Q: What does B3LYP give for beta-MoSi2 (P6222)?
A: The computed largest gap near E_F is 1.030 eV and the computed gap between the highest occupied and lowest unoccupied levels is 1.030 eV.

Experiment gives ZrC (Fm-3m) a volume of 12.98 Å³/atom (298 K, diffraction).
Task: estimate the PET-OMAD-S (machine-learned potential) result for zincblende zirconium carbide (F-43m, #216).
Answer: cell volume per atom 16.1 Å³ per atom

Task: estimate the GGA-PBEsol result for Mg2ZnCd3O6 (Cm, #8).
Answer: mean interatomic distance between zinc and its 4 nearest neighbouring atoms 2.001 Å and mean interatomic distance between cadmium and its 4 nearest neighbouring atoms 2.190 Å

Experimentally, SiO2 (amorphous) has an ionisation energy of 9.4 eV.
Q: What does GGA-PBEsol give for a (0001)-oriented surface of quartz (silica) (P3221, #154) (9.1 Å thick layer)?
A: The VBM depth below vacuum is 8.38 eV.

Q: What does GGA-PBE give for VWC (Pmn21, #31)?
A: The DOS near E_F (about ±0.2 eV) is 0.537 states/eV per atom.

Task: estimate the GGA-PBEsol result for CaMg2P2O8 (R3m, #160).
Answer: heat of formation -2.66 eV atom⁻¹

Task: estimate the HSE03 result for boron at the germanium position (site 2 of 2) in SnGe2SiO8 (Imm2, #44) (25% B doping).
Answer: computed largest gap near E_F 2.889 eV, computed gap between the highest occupied and lowest unoccupied levels 0.271 eV and maximum local spin moment 0.313 μ_B

Task: estimate the GGA-PBE result for Hf3Zr2N5 (R-3m).
Answer: unit cell dimension a 3.224 Å and lattice parameter c 39.49 Å